Calculated properties

Y2ScGe2 (Immm) was studied in DFT-r2SCAN, where its mean atomic volume equals 23.2 Å3/atom.
LiCaAlF6 (P312) was studied in DFT-r2SCAN, where its mean atomic volume equals 11.5 Å3/atom. Measurements on LiCaAlF6 (P-31c) find a volume of 11.57 Å³/atom (diffraction).
EuAu2 (Imma) was studied in DFT-PBE, where its mean atomic volume equals 24.1 Å3/atom.
EuPO3 (P21/c) was studied in DFT-r2SCAN, where its mean atomic volume equals 15.1 Å3/atom.
EuUO3 (Pnma) was studied in DFT-r2SCAN, where its mean atomic volume equals 15.8 Å3/atom.
Within vdW-DF3-opt2, K2O (R-3m) is found to have a mean atomic volume of 23.3 Å3/atom. In experiments on K2O (Fm-3m), the volume is 22.22 Å³/atom (diffraction).
Co2FeSe4 (C2/m) was studied in r2SCAN+rVV10, where its mean atomic volume equals 16.9 Å3/atom.
RhPdAs (P4/nmm) was studied in r2SCAN+rVV10, where its mean atomic volume equals 15.3 Å3/atom.
Ba3Gd2Sc2O9 (R3) was studied in DFT-PBE, where its mean atomic volume equals 16.3 Å3/atom.
Within r2SCAN+rVV10, CsAuO (I4/mmm) is found to have a mean atomic volume of 26.0 Å3/atom. Experimentally, it has a volume of 26.54 Å³/atom (diffraction).
RbKMg2H6 (P4/mmm) was studied in DFT-HSE06, where its mean atomic volume equals 13.3 Å3/atom.
Within r2SCAN+U, MnO2 (C2/m) is found to have a mean atomic volume of 15.0 Å3/atom. When MnO2 (P42/mnm) is measured, the volume is 9.24 Å³/atom (diffraction).